Computed values

Compound  Symmetry  System  experiment  Method  Remark  Result
Fe6PtPdIr2  P4mm  -  -  DFT-PBEsol  not the ground state  N(E) within ~0.2 eV of EF 1.034 states/eV per atom; spin polarisation in the vicinity of the Fermi level 6.89 %; largest local spin magnetic moment μ_spin 2.711 μ_B
Ca3In  #63  -  -  DFT-r2SCAN  -  E_form -0.32 eV/atom
NbW3Ni4Ge4  Pm  +1.5% biaxial strain in the (001) plane  -  DFT-HSE06  -  volume 13.7 A^3/atom
ordered In0.25Al0.75N  #6  ε_biax = +2% in the (001) plane  -  DFT-PBEsol  -  volume 11.9 A^3/atom
HgAg4  #71  -  -  HSE12  -  volume 18.5 A^3/atom
Au4Al5  P-1  -  -  DFT-HSE06  -  calculated bandgap 0.00 eV
CaCePd2As2  #51  -2.4% [001] uniaxial strain, lateral dimensions fixed  -  DFT-PBEsol  -  largest local spin magnetic moment μ_spin 0.222 μ_B; strain energy Es 7.559 meV/atom; uniaxial tensile stress (negative in compression) -4.939 GPa
post-perovskite Al2O3  -  external pressure of 4.5 GPa  Al2O3 (R-3c) at ambient pressure: volume = 8.47 Å³/atom (diffraction)  DFT-PBEsol  -  volume 8.0 A^3/atom
Co2Ge  #62  spin-unpolarized  -  DFT-r2SCAN  -  N(E) within ~0.4 eV of EF 0.978 states/eV per atom; energy relative to the ferromagnetically initialized state 97.35 meV per Co atom
CsAgS3  C2/c  +1% biaxial strain in the (001) plane  -  PET-OMat-S (machine-learned potential)  -  strain energy Es 0.289 meV/atom; mean in-plane stress σ∥ (positive = tensile) 0.152 GPa
Ti3Se5  C2/c  +2.4% uniaxial strain along [010]  -  DFT-r2SCAN  -  calculated bandgap 0.00 eV
Ti3WRu3Co  #99  -  -  DFT-r2SCAN  -  volume 14.2 A^3/atom
Mg3Cd2ZnTe6  #115  +1.5% [001] uniaxial strain, lateral dimensions fixed  -  DFT-HSE06  -  avg. NN distance rNN 2.788 Å; minimum first-shell coordination distance d_min of Zn 2.715 Å; longest Zn bond length in the first coordination shell 2.715 Å
PdCu2Li2  #166  -  -  RPA@r²SCAN  -  E_form -0.18 eV/atom
ordered AgCl0.5I0.25Br0.25  #42  -  -  DFT-PBEsol  -  energy relative to the I-4 ordering 1.741 meV/atom
CO14  #166  -  -  rVV10  -  strong-absorption onset (α = 10 μm⁻¹) 3.699 eV; power reflection coefficient at 589 nm 9.669 %; 589 nm refractive index 1.903; extinction coefficient at 589 nm 0.000; 193 nm refractive index 1.400; extinction coefficient at 193 nm 1.020
RbSc2TlSe4  #187  -  -  rSCAN  -  E_form -1.64 eV/atom
Zr4NbCN4  R3m  -  -  DFT-r2SCAN  -  E_form -1.66 eV/atom
ZrPd3  #221  -  -  DFT-PBEsol  -  N(E) within ~0.2 eV of EF 0.402 states/eV per atom; mean Fermi velocity ⟨vF⟩ 2.582 10⁵ m/s; shear modulus (VRH average) 90.14 GPa; Young's modulus E in the Hill approximation 234.7 GPa; elastic stiffness c11 291.4 GPa; elastic stiffness c12 150.2 GPa
Sb2InSn  P4/mmm  -1% biaxial strain in the (001) plane  -  DFT-PBEsol  -  volume 27.3 A^3/atom
MgVF6  #12  ε_biax = -1% in the (100) plane  -  DFT-PBEsol  -  net spin moment 0.12 μB per atom
LaInSe3  #160  -  -  r²SCAN+rVV10  doubtful: it includes the strain energy of another functional's geometry  E_form -1.41 eV/atom
PtPd3P  #12  -  -  PET-MAD-S 1.6 (machine-learned potential)  without LO-TO splitting  maximum zone-center phonon frequency (no LO-TO splitting) 319 1/cm
AsAlNSb  #156  in the InAlNSb lattice  -  DFT-r2SCAN  -  power reflection coefficient at 589 nm 42.34 %; 589 nm refractive index 2.642; extinction coefficient at 589 nm 2.250; 193 nm refractive index 1.196; extinction coefficient at 193 nm 2.254